- In6GaBi2, (001) surface slab, about 8 Å thick (on the ordered crystal's own axes): PBEsol vacuum work function 3.73 eV
- Pd2AgCu9Sn4 (space group Pm, no. 6), Au dopant on a Cu site (site 3 of 9), 1 in 18: r2SCAN electronic DOS in a window of about ±0.4 eV centered on the Fermi energy 0.288 states/eV per atom
- Sr2Au4Ge3Sb (space group C222, no. 21), La dopant on a Sr site, 1 in 6: SOGGA electronic DOS in a window of about ±0.4 eV centered on the Fermi energy 0.377 states/eV per atom
- SrNi2In2, (001) surface slab, about 10 Å thick (on the ordered crystal's own axes), with Tl for the outermost In: HSE06 calculated band gap 0.00 eV
- NbW3Mo8 (space group Cmmm): PET-OMAD-S (machine-learned potential) average volume per atom 15.6 Å³ per atom
- FePdP(100) slab (space group P4/nmm, no. 129), 5.4 Å film: r2SCAN net magnetization 0.78 μB per atom
- HfPd3Te7Se (space group P3m1, no. 156), P dopant on a Te site (site 2 of 7), 1 in 21: HSE06 electronic DOS in a window of about ±0.4 eV centered on the Fermi energy 0.347 states/eV per atom
- K4W2OCl10 (space group Fmmm, no. 69), Br dopant on a Cl site (3-fold site), 1 in 20: HSEsol (remark: doubtful: the cells may differ in a second way, such as a distortion that only some of them made, so their differences needn't come from the stated change) electronic DOS in a window of about ±0.4 eV centered on the Fermi energy 0.274 states/eV per atom
- Ga4BP5 (space group I-4m2, no. 119), Ge dopant on a P site (site 2 of 3), 1 in 25: HSE06 (remark: doubtful: it includes the strain energy of another functional's geometry) ΔE_sub 1.69 eV
- Cd4ZnTe5 (space group Cm), (010) surface, 6.8 Å film: r2SCAN ionization energy 5.49 eV
- YTi2Ir2(100) slab (space group I4/mmm, no. 139), 6.3 Å film: r2SCAN vacuum work function 3.91 eV
- CdZn4S5(100) slab (space group Imm2, no. 44), 7.7 Å film: SOGGA calculated lowest direct bandgap 2.191 eV [experimental value: CdZn4S5 (alloy, F-43m): band gap 3.25 eV (film, 190 nm, optical absorption)]
- Ag2CdSiSeTe3 (space group Cm), (010) surface, 13.1 Å film: HSE06 EA 4.23 eV
- AuGaSe2(101) slab (space group P4_2/m, no. 84), 17.6 Å film: r2SCAN EA 3.91 eV
- Fe3Rh4Cu (space group P4/mmm), Ni substituting for Cu, 1 in 4: PBEsol electronic DOS in a window of about ±0.4 eV centered on the Fermi energy 1.053 states/eV per atom, spin polarisation near the Fermi level -1.86 %, largest on-site spin moment 3.193 μB
- Co2ZrSi2 (space group I4/mmm): HSE06 electronic DOS in a window of about ±0.4 eV centered on the Fermi energy 0.297 states/eV per atom
- spinel CdCr2S4 (space group Fd-3m, no. 227): vdW-DF-cx largest on-site spin moment 2.905 μB [experimental value: ordered moment 3 μB (normal cubic spinel, single crystal, for Cr, 2 K, SQUID magnetometry)]
- HfNb3V2N6 (space group P3m1), Pb substituting for Hf, 1 in 4: r2SCAN electronic DOS in a window of about ±0.4 eV centered on the Fermi energy 0.324 states/eV per atom
- Sc3AsTe3 (space group P21/m), neutral As vacancy, 28-atom cell, from the pure elements: MS-PBEl (remark: doubtful: it includes the strain energy of another functional's geometry) E_form 3.55 eV
- Ta2MoN3(11-20) slab (space group P-6m2, no. 187), 8.7 Å film: PET-OMat-S (machine-learned potential) surface energy σ 2.17 J/m^2
- Sr3Pd4Bi2Sb2 (space group P-3m1, no. 164), Pb dopant on a Bi site, 1 in 8: PBEsol ΔE_sub 0.06 eV
- Pt2B (space group P63/mmc): BEEF-vdW electronic DOS in a window of about ±0.4 eV centered on the Fermi energy 0.507 states/eV per atom
- Nb3Si2 (space group P4/mbm, no. 127), Ag dopant on a Si site, 1 in 12: HSE06 electronic DOS in a window of about ±0.4 eV centered on the Fermi energy 0.396 states/eV per atom
- Y3Sb2Se (space group P-3m1, no. 164): r2SCAN cell parameter a 4.296 Å, unit cell dimension c 10.48 Å
- tetragonal CsSrCl3, Se dopant on a Cl site (2-fold site), 1 in 18: MACE-MPA-0 (machine-learned potential) ΔE_sub 2.60 eV
- LiNbO3-type ZnTiO3 (space group R3c), In substituting for Zn, 1 in 8: optB88-vdW total magnetic moment per cell 0.999 μB, largest on-site spin moment 0.141 μB
- MgTe (space group R-3m, no. 166), free-standing 2D crystal, 2 layers: r2SCAN+D4 EA 2.98 eV
- Ta2NbSiC4 (space group P3m1, no. 156): PBEsol electronic DOS in a window of about ±0.4 eV centered on the Fermi energy 0.394 states/eV per atom
- NaTlO2(001) slab (space group I4_1/amd, no. 141), 9.4 Å film: r2SCAN (remark: doubtful) vacuum work function 5.42 eV
- GaAlSe3, free-standing 2D crystal: PBEsol ionization energy 6.16 eV
- Mg7Au (space group Fm-3m, no. 225), Ca dopant on a Mg site (next to 12 Mg), 1 in 56: r2SCAN (remark: doubtful) ΔE_sub 0.65 eV
- Sr4Zn2N2AsP (space group Pm): PBEsol E_f -0.86 eV/atom